Computed values

Bi$_2$SrO$_6$ (P-31m, #162)
functional: DFT (PBEsol)
density: 6.957 g/cm³
mean distance to the nearest neighbour: 2.167 Å
lattice constant a: 5.572 Å
lattice constant c: 5.341 Å
mean distance from Bi to its 6 nearest neighbours: 2.119 Å
lab value: a = 5.541, c = 5.34 Å (diffraction)

AlZnScO$_4$ (Imma, #74)
functional: DFT-LDA
lattice constant a: 5.789 Å
lattice constant b: 5.993 Å
lattice constant c: 8.339 Å

CuNaAs (P6$_3$/mmc, #194), neutral arsenic monovacancy, 24-atom supercell
functional: r2SCAN meta-GGA
remark: doubtful: the cell, or its vacuum, may be too small for this result
mean outward shift of the defect site's first shell of neighbours: 0.801 Å
largest shift of a host atom: 1.127 Å

thallium indium diselenide (TlInSe$_2$) (I4/mcm, #140), (101) surface, thickness t = 5.1 Å
functional: DFT (PBEsol)
remark: doubtful: it includes the strain energy of another functional's geometry
surface energy: 0.25 J/m2

NiAsP (Pca2$_1$, #29), (010) surface, thickness t = 16.7 Å
functional: DFT (PBEsol)
mean distance to the nearest neighbour: 2.246 Å
distance between the film's outermost nuclei: 14.73 Å
shortest distance between two atoms: 2.178 Å

GaInO$_3$ (R32, #155), silicon-on-gallium substitution, site fraction 1/8
functional: DFT (PBEsol)
substitution energy: -0.91 eV

ScOs2 (P63/mmc), Ti substituting for Sc, 1 in 12
functional: optB86b-vdW
remark: doubtful: it includes the strain energy of another functional's geometry
substitution energy: 0.73 eV

NbFeCoSi (F-43m)
functional: MACE-MPA-0 (machine-learned potential)
formation energy: -0.37 eV/atom

AgCuAl, (100) film, about 8 Å thick, with Ir for the outermost Ag
functional: DFT (PBE)
mean distance to the nearest neighbour: 2.548 Å
height between the outermost atoms: 6.567 Å
distance from a replaced site to the nearest atom of the rest of the film: 2.479 Å

Ga2AlP2As (P3m1)
functional: DFT (PBEsol)
remark: without LO-TO splitting
highest zone-center phonon: 433 cm-1

GaBN2 (P3m1), neutral B vacancy, 36-atom cell
functional: HSE06 hybrid DFT
calculated widest gap near the Fermi level: 2.833 eV
calculated gap between filled and empty levels: 0.482 eV
net spin moment of the cell: 2.999 μB
largest spin moment on one atom: 0.532 μB

strontium lanthanum gallate (SrLaGaO$_4$) (I4mm, #107), (100) surface, thickness t = 7.7 Å
functional: DFT (PBE)
electron affinity: 1.46 eV